* Co5Cu (space group P-6m2, no. 187): PBEsol magnetic moment per atom 1.29 μB/atom
* Zr2Mn2Zn6CuHg (space group R3m), 2 + 2 superlattice: r2SCAN magnetic moment per atom 0.28 μB/atom
* NdPt2SiGe (space group I4mm, no. 107), (1,1) superlattice: r2SCAN magnetic moment per atom 0.71 μB/atom
* PdPtNi6 (space group P-6m2, no. 187), (1,1) superlattice: PBEsol magnetic moment per atom 0.58 μB/atom
* Co4Fe (space group R-3m): PBEsol magnetic moment per atom 1.77 μB/atom [experiment: Fe0.2Co0.8 (alloy): saturation moment per atom 1.95 μB]
* TiNi2Pt2 (space group P2/c, no. 13), (2,2) superlattice: r2SCAN+rVV10 magnetic moment per atom 0.27 μB/atom
* Mg4Co2Zn3Cd3 (space group R-3m), 1 + 1 superlattice: BLYP magnetic moment per atom 0.07 μB/atom
* TiFe2Ga (space group P4/mmm, no. 123): r2SCAN-L magnetic moment per atom 0.11 μB/atom
* CoNi (space group P4/nmm, no. 129): r2SCAN magnetic moment per atom 1.27 μB/atom [experiment: Co0.5Ni0.5 (alloy, fcc, Fm-3m): saturation moment per atom 1.173 μB (298 K)]
* La2AlFeO6 (space group Fm-3m), 1 + 1 superlattice: PBEsol+SOC (remark: doubtful: the run may have ended in a false, metastable or unconverged electronic or spin state) magnetic moment per atom 0.34 μB/atom
* L10 CoPt (space group P4/mmm, no. 123): PBEsol magnetic moment per atom 1.09 μB/atom [experiment: net moment 1.2 μB/atom]
* NaCuMnTeSe (space group P3m1, no. 156), (2,2) superlattice: HSE06 magnetic moment per atom 1.00 μB/atom
* Cs2NiRhS4 (space group P2/m), 1 + 1 superlattice: r2SCAN magnetic moment per atom 0.12 μB/atom
* Mg2LaSmCu4 (space group P-3m1, no. 164), (2,2) superlattice: PBEsol magnetic moment per atom 0.76 μB/atom
* Ru2Co2Cu2AlGa (space group P4mm, no. 99), (2,2) superlattice: PBEsol magnetic moment per atom 0.41 μB/atom
* MnSeTe, sheet, two layers, parallel, Se over Te: HSE06 magnetic moment per atom 1.05 μB/atom
* MnWP2 (space group P6_3/mmc, no. 194): r2SCAN magnetic moment per atom 0.62 μB/atom
* ordered NdIn0.5Al0.5 (space group P4/mmm, no. 123): TASK magnetic moment per atom 1.91 μB/atom
* Fe2CuCo2NiCdGa (space group P-4m2), 2 + 2 superlattice: r2SCAN magnetic moment per atom 1.18 μB/atom
* CeCuSi (space group P63/mmc): HSE06 magnetic moment per atom 0.34 μB/atom [experiment: saturation moment per atom 0.4 μB (powder, 4.2 K, magnetization to 35 T extrapolated to zero field)]
* Ti2Fe2Ni2GaAl (space group P-4m2, no. 115): r2SCAN magnetic moment per atom 0.25 μB/atom
* cesium manganese tribromide (space group P6_3/mmc, no. 194): r2SCAN (remark: not the ground state) magnetic moment per atom 1.00 μB/atom
* SmScAs2 (space group R-3m, no. 166): HSE06 magnetic moment per atom 1.25 μB/atom
* Ta3Fe2 (space group I4/mmm, no. 139): PBEsol magnetic moment per atom 0.62 μB/atom
* PrSCl (space group P4/nmm, no. 129): MGGAC magnetic moment per atom 0.67 μB/atom
* CdNiSn2N4 (space group I-4, no. 82), (1,1) superlattice: WC magnetic moment per atom 0.25 μB/atom
* Co3Ni3Cu2 (space group Pmn2_1, no. 31), (2,2) superlattice: PBEsol magnetic moment per atom 0.82 μB/atom
* CrFeSiGe (space group P4/nmm), 1 + 1 superlattice: MS-PBEl magnetic moment per atom 0.46 μB/atom
* PtRhCo8 (space group P4/m, no. 83), (1,1) superlattice: PBEsol magnetic moment per atom 1.44 μB/atom
* LuHfMnNi2 (space group Pmmn, no. 59), (2,2) superlattice: PBEsol magnetic moment per atom 0.59 μB/atom
* ZrTiMn2Co2 (space group Imm2), 1 + 1 superlattice: BLYP magnetic moment per atom 0.30 μB/atom
* GdYIn2Al4 (space group P4/mmm), 1 + 1 superlattice: PBEsol magnetic moment per atom 0.86 μB/atom